DFT results

orthorhombic ordered Hg$_{0.25}$Zn$_{0.75}$S (space group Pmn2$_{1}$), (110) facet, top layer S, then Zn and S, from the bulk band edges; DFT-HSE06; ionization potential 6.51 eV
rhombohedral CaSnO$_{3}$ (calcium tin oxide) (space group R$\bar{3}$), (10$\bar{1}$4) facet, top layer O, then 2 O, from the bulk band edges; DFT-HSE06; ionization potential 7.84 eV [experiment: CaSnO3 (Pnma): ionisation energy = 8.305 eV (film, 12 nm, in situ UPS)]
orthorhombic BaSrMnSe$_{3}$ (space group Pnma), (101) facet, top layer Sr, then 2 Se and BaSe, from the bulk band edges; r2SCAN+rVV10; ionization potential 3.49 eV
monoclinic C$_{4}$H$_{5}$LiO$_{2}$ (space group C2/c), (100) facet, top layer H, then HC, from the bulk band edges; r2SCAN+rVV10; ionization potential 5.65 eV
Ag2MgInF7 (space group Imma), (011) surface, ending in half a plane of F over F, from the bulk band edges; DFT-r2SCAN; ionization potential 7.62 eV
spodumene (LiAlSi$_{2}$O$_{6}$), (11$\bar{1}$) facet, top layer Li, then O, from the bulk band edges; DFT-HSE06; ionization potential 8.94 eV
orthorhombic La$_{2}$Zn$_{2}$O$_{5}$ (space group Pnma), (001) facet, top layer 2 O, then O, from the bulk band edges; DFT-r2SCAN; ionization potential 4.32 eV
cobaltite (cobalt arsenic sulfide), (001) facet, top layer As, then Co, from the bulk band edges; DFT-HSE06; ionization potential 6.39 eV
rhombohedral Sr$_{3}$GaRhO$_{6}$ (space group R$\bar{3}$c), (11$\bar{2}$0) facet, top layer 2 Sr, then 2 O, from the bulk band edges; DFT-r2SCAN; ionization potential 2.57 eV
cubic Co$_{4}$SnS$_{8}$ (space group F$\bar{4}$3m), (100) facet, top layer 2 S, then 2 Co, from the bulk band edges; DFT-HSE06; ionization potential 6.36 eV
BaSbO2Cl (space group Cmcm), (130) surface, ending in Cl over SbO2, from the bulk band edges; DFT-HSE06; ionization potential 5.53 eV
LiCrSi2O6 (space group P21/c), (010) surface, ending in half a plane of Li2O4 over CrSi2O2, O, O, O, O, CrSi2O2 and Li2O4, from the bulk band edges; r2SCAN+U; ionization potential 7.79 eV